Ga4Ru7Fe4Re (#215) by DFT-r2SCAN → largest atomic moment 3.01 μB, magnetisation 0.00 T, size of the spin polarisation at Fermi level 0.0 %, lead of parallel spins over the best other order -33 meV per magnetic atom
Mn2O3 (#148) by DFT-r2SCAN → largest atomic moment 3.91 μB, magnetisation 0.00 T, lead of parallel spins over the best other order -80 meV per magnetic atom [observed: Mn2O3 (Pbca): ordered moment 3.1 μB (for Mn, 2 K, neutron powder diffraction)]
VCrF5 (#15) by r2SCAN+U → largest atomic moment 3.06 μB, magnetisation 0.00 T, lead of parallel spins over the best other order -2 meV per magnetic atom [observed: saturation moment per atom 0.123 μB]
Mn7CaO12 (#204) by DFT-PBE → largest atomic moment 3.13 μB, magnetisation 0.00 T, size of the spin polarisation at Fermi level 0.0 %, lead of parallel spins over the best other order -11 meV per magnetic atom
Cu2Mn3O8 (C2/m) by PBE+U → largest atomic moment 2.84 μB, magnetisation 0.59 T, size of the spin polarisation at Fermi level 99 %, lead of parallel spins over the best other order 7 meV per magnetic atom
CrLi3O4 (#215) by r2SCAN+U → largest atomic moment 0.74 μB, magnetisation 0.00 T, lead of parallel spins over the best other order -1 meV per magnetic atom
TiMnSe2 (#164) by DFT-r2SCAN → largest atomic moment 4.26 μB, magnetisation 0.00 T, lead of parallel spins over the best other order -113 meV per magnetic atom
PdFeTl2F6 (#123) by r2SCAN+U → largest atomic moment 3.41 μB, magnetisation 0.00 T, lead of parallel spins over the best other order -180 meV per magnetic atom
ThMnF6 (#225) by r2SCAN+U (remark: the magnetic order is undecided) → largest atomic moment 4.28 μB, magnetisation 0.35 T, lead of parallel spins over the best other order 0.0 meV per magnetic atom
CoCaLi2O4 (#121) by DFT-r2SCAN → largest atomic moment 2.99 μB, magnetisation 0.67 T, lead of parallel spins over the best other order 20 meV per magnetic atom
AgFe2VO6 (Fdd2) by DFT-PBE → largest atomic moment 3.22 μB, magnetisation 0.00 T, lead of parallel spins over the best other order -415 meV per magnetic atom
CuPd2Mn (#225) by DFT-r2SCAN → largest atomic moment 4.12 μB, magnetisation 0.96 T, size of the spin polarisation at Fermi level 10 %, lead of parallel spins over the best other order 7 meV per magnetic atom
SnAuGd (#186) by DFT-r2SCAN → largest atomic moment 7.11 μB, magnetisation 0.00 T, size of the spin polarisation at Fermi level 0.0 %, lead of parallel spins over the best other order -15 meV per magnetic atom
MoTaBa2O6 (#164) by DFT-r2SCAN → largest atomic moment 1.49 μB, magnetisation 0.00 T, lead of parallel spins over the best other order -101 meV per magnetic atom
TiMnNaF6 (#163) by DFT-r2SCAN (remark: the magnetic order is undecided) → largest atomic moment 4.22 μB, magnetisation 0.00 T
Cs2PuO2Cl4 (C2/m) by r2SCAN+rVV10 (remark: the magnetic order is undecided) → largest atomic moment 1.63 μB, magnetisation 0.09 T, lead of parallel spins over the best other order 0.0 meV per magnetic atom
VLiF3 (#70) by r2SCAN+rVV10 → largest atomic moment 2.18 μB, magnetisation 0.00 T, lead of parallel spins over the best other order -111 meV per magnetic atom
GaCo4Mn (#156) by DFT-r2SCAN → largest atomic moment 3.31 μB, magnetisation 1.67 T, size of the spin polarisation at Fermi level 59 %, lead of parallel spins over the best other order 108 meV per magnetic atom
PtF6 (#148) by DFT-r2SCAN → largest atomic moment 0.66 μB, magnetisation 0.25 T, size of the spin polarisation at Fermi level 100 %, lead of parallel spins over the best other order 8 meV per magnetic atom
CuGd3S5 (#36) by DFT-PBE → largest atomic moment 6.89 μB, magnetisation 0.43 T, size of the spin polarisation at Fermi level 75 %, lead of parallel spins over the best other order -5 meV per magnetic atom
CrNi7C (F-43m) by DFT-PBE → largest atomic moment 2.84 μB, magnetisation 0.54 T, size of the spin polarisation at Fermi level 14 %, lead of parallel spins over the best other order 74 meV per magnetic atom
Sr3Mn3W2O12 (C2) by DFT-r2SCAN → largest atomic moment 4.16 μB, magnetisation 0.00 T, lead of parallel spins over the best other order -21 meV per magnetic atom
CoKIO6 (#20) by r2SCAN+U (remark: the magnetic order is undecided) → largest atomic moment 0.93 μB, magnetisation 0.09 T, lead of parallel spins over the best other order 0.0 meV per magnetic atom
Ni5Y (#191) by DFT-r2SCAN → largest atomic moment 0.50 μB, magnetisation 0.27 T, size of the spin polarisation at Fermi level 52 %, lead of parallel spins over the best other order 26 meV per magnetic atom
Co17Sr2 (#166) by DFT-PBE → largest atomic moment 1.78 μB, magnetisation 1.26 T, size of the spin polarisation at Fermi level 70 %, lead of parallel spins over the best other order 272 meV per magnetic atom
TiMnPb2O6 (#107) by DFT-r2SCAN → largest atomic moment 2.36 μB, magnetisation 0.00 T, lead of parallel spins over the best other order -20 meV per magnetic atom
CeRh3B (Pm-3m) by DFT-PBE → largest atomic moment 0.17 μB, magnetisation 0.02 T, size of the spin polarisation at Fermi level 78 %, lead of parallel spins over the best other order 1 meV per magnetic atom
hexagonal perovskite Ru2LaBa3O9 by DFT-r2SCAN → largest atomic moment 1.36 μB, magnetisation 0.00 T, lead of parallel spins over the best other order -10 meV per magnetic atom [observed: ordered moment 1.3 μB (6-layer polytype, for Ru, 1.5 K, neutron powder diffraction)]
CrRaF6 (#166) by r2SCAN+rVV10 (remark: the magnetic order is undecided) → largest atomic moment 1.60 μB, magnetisation 0.20 T, lead of parallel spins over the best other order 1 meV per magnetic atom
FeMnKO4 (#1) by r2SCAN+U (remark: the magnetic order is undecided) → largest atomic moment 3.97 μB, magnetisation 0.25 T, lead of parallel spins over the best other order -28 meV per magnetic atom
Ba2Fe3NiAs4 (P-1) by DFT-r2SCAN → largest atomic moment 2.89 μB, magnetisation 0.00 T, size of the spin polarisation at Fermi level 0.0 %, lead of parallel spins over the best other order -189 meV per magnetic atom
MgNi5 (F-43m) by DFT-r2SCAN → largest atomic moment 0.88 μB, magnetisation 0.44 T, size of the spin polarisation at Fermi level 70 %, lead of parallel spins over the best other order 16 meV per magnetic atom